Computed values

## hexagonal SnFe3 (P63/mmc), (0001) surface plane, 4.3 Å film
r2SCAN meta-GGA results
remark: doubtful: it includes the strain energy of another functional's geometry
surface formation energy: 1.28 J m-2

## W3MoSi8 (P2/m), neutral W vacancy (site 2 of 2), 24-atom cell, from the pure elements
PET-OMat-S (machine-learned potential) results
defect formation energy: 3.51 eV

## SnPbSi6C4Ge4 (Pm)
PET-MAD-S 1.6 (machine-learned potential) results
Debye characteristic temperature from elastic data: 423.8 K

## Ta2Se5 (Pmmn), sheet, 2 layers
PBE+D3(BJ) results
ionisation energy: 6.06 eV

## monoclinic InSc2N3 (C2/m), (100) surface plane, 4.8 Å film
DFT (PBEsol) results
mean nearest-neighbor separation: 2.183 Å
z_max − z_min of the slab's atomic positions: 3.285 Å
shortest nearest-neighbor distance: 2.088 Å

## trigonal Al2InN3 (P3m1)
r2SCAN meta-GGA results
calculated band gap: 1.59 eV

## hcp Pd, Va_Pd^0, 36-atom cell, from the pure elements
DFT (PBEsol) results
defect formation energy: 1.35 eV
measured: Pd (Fm-3m): vacancy formation energy 1.85 eV (by positron annihilation)

## MoO2, slab model of the (100) surface, about 9 Å thick, with Se for the outermost O
DFT-LDA results
N(E) within ~0.2 eV of EF: 0.739 states/eV per atom
spin polarization around the Fermi energy: 6.87 %
maximum spin magnetic moment on a single atom: 0.889 μ_B

## PtIrSi2, slab model of the (100) surface, about 7 Å thick (on the ordered crystal's own axes), with Ru for the outermost Ir
DFT-LDA results
work function: 5.03 eV

## tetragonal FeLaSi (P4/nmm), Mn_Fe, 1 in 8
DFT (PBE) results
N(E) within ~0.4 eV of EF: 0.883 states/eV per atom
spin polarization around the Fermi energy: -12.97 %
total magnetic moment per cell: 2.586 μ_B
maximum spin magnetic moment on a single atom: 2.138 μ_B

## tetragonal NbTiSr2O6 (P4/mmm)
DFT (PBEsol) results
a-axis length: 3.963 Å
c-axis length: 7.919 Å
ρ_calc: 5.502 g/cm³
mean nearest-neighbor separation: 2.123 Å
average bond length from Nb to its 6 closest atoms: 1.985 Å

## rhombohedral CrTiC2 (R-3m), (11-20) surface plane, 5.9 Å film
DFT-LDA results
remark: doubtful: it includes the strain energy of another functional's geometry
surface formation energy: 3.33 J m-2